Simulation summary

PBEsol+DMFT at 600 K, paramagnetic gives double perovskite Ba2CoMoO6 a largest instantaneous local moment along one axis by DMFT of 2.89 μB, a paramagnet's largest lasting local moment along one axis by DMFT of 2.9 μB and a gap of the paramagnet by DMFT of 1.7 eV.

r2SCAN linear response predicts that FLi3Mn2P2 (Imm2, orthorhombic) has a Curie-Weiss temperature by linear response of -3717 K.

r2SCAN predicts that Co2Ge2Np (I4/mmm, tetragonal) has a density of 10.22 g/cm³, a cohesive energy of 4.76 eV/atom and a states at Fermi level of 0.507 per eV per atom.

PBEsol gives KMgAlH6 (I4/mmm) a formation energy of -0.16 eV/atom.

PBE predicts that Ni2SnZr2 (P4/mbm, tetragonal) has a volume of 17.4 Å³/atom. Experimentally, Ni2SnZr2 (P4/mbm) has a volume of 17.05 Å³/atom (diffraction).

r2SCAN predicts that lithium orthothiosilicate (Li4SiS4) (C2/c, monoclinic) has a formation energy of -1.29 eV/atom.

r2SCAN gives UTa4C2N3 (R-3m) a formation energy of -1.02 eV/atom.

r2SCAN predicts that Co2NbSi (Fm-3m, cubic) has a density of 7.90 g/cm³, an energy above competing phases of 153 meV/atom, a cohesive energy of 5.50 eV/atom and a states at Fermi level of 0.30 per eV per atom.

r2SCAN predicts that Li2SiF6 (P321) has a magnetic moment of 0.00 μB/atom.

r2SCAN+U gives MnO4Ti (Cmmm, orthorhombic) a density of 4.68 g/cm³ and an energy above competing phases of 13 meV/atom.

r2SCAN gives AgCd4GdPd4 (P4/m, tetragonal) a formation energy of -0.47 eV/atom.

r2SCAN gives N3PaTa (Cmcm, orthorhombic) an energy above competing phases of 0 meV/atom and a states at Fermi level of 0.18 per eV per atom.

PBE gives praseodymium(III) nitride (PrN) (P63mc, hexagonal) a density of 6.14 g/cm³ and an energy above competing phases of 38 meV/atom. Experimentally, PrN (Fm-3m) has a density of 7.465 g/cm³ (X-ray).

PBE gives ordered Cs0.5Rb0.5Cl (Fm-3m, cubic) a magnetic moment of 0.00 μB/atom.

HSE06 predicts that FSbSrZn (P4/nmm, tetragonal) has a calculated least direct gap of 0.56 eV.

r2SCAN gives elpasolite Cs2F6NaSc (Fm-3m, cubic) (nonmagnetic calculation) a shear modulus of 22 GPa and a Young's modulus of 55 GPa.